{"compound": "MoTe4Br", "space_group": "P-1, no. 2", "system": "2D sheet, 1L nanosheet", "method": "PBE+D3(BJ)", "electron affinity [eV]": 4.09}
{"compound": "bcc Ta", "measured": "volume = 18.01 Å³/atom (diffraction)", "method": "EAM (force field)", "volume [Å³/atom]": 18.0}
{"compound": "PtGa", "space_group": "P213", "system": "Cd substituting for Ga, 1 in 16", "method": "MACE-MPA-0 (machine-learned potential)", "substitution energy [eV]": 0.89}
{"compound": "NbTaCP", "space_group": "P-6m2, no. 187", "system": "(11-20) slab, slab thickness = 8.1 Å", "method": "LDA", "remark": "doubtful: the cells may differ in a second way, such as a distortion that only some of them made, so their differences needn't come from the stated change", "density of states within about 0.2 eV of the Fermi level [states/eV per atom]": 0.410}
{"compound": "Sn2PbSSe2", "space_group": "P-3m1, no. 164", "method": "PBEsol", "lowest optical phonon at the zone centre (negative if imaginary) [cm⁻¹]": 39.77}
{"compound": "GaInSb2", "space_group": "P3m1, no. 156", "system": "(11-20) slab, slab thickness = 9.1 Å", "method": "PBEsol+D3", "surface energy [J/m2]": 0.55}
{"compound": "SnGe3Si3", "space_group": "Imm2", "system": "neutral Ge vacancy (site 3 of 6), 28-atom cell, from the pure elements", "method": "MACE-MPA-0 (machine-learned potential)", "formation energy [eV]": 2.43}
{"compound": "C54 TiSi2", "measured": "volume = 14.14 Å³/atom (diffraction)", "method": "PBEsol", "volume [Å³/atom]": 13.8}
{"compound": "Tl3InS4", "space_group": "I422", "method": "PBEsol", "calculated band gap [eV]": 0.00}
{"compound": "rhombohedral Bi", "system": "(0001) slab, slab thickness = 15.5 Å", "method": "r2SCAN+rVV10", "density of states within about 0.2 eV of the Fermi level [states/eV per atom]": 0.098}
{"compound": "AlInN2", "space_group": "P3m1, no. 156", "system": "Si substitutional on N (Si_N) (next to 3 Al and 1 In), substituted fraction x = 1/18", "method": "PBEsol", "net spin moment of the cell [μB]": 0.997, "largest spin moment on one atom [μB]": 0.176}
{"compound": "BaGe5", "space_group": "Imma, no. 74", "system": "(110) slab, slab thickness = 6.3 Å", "method": "WC", "work function [eV]": 3.81}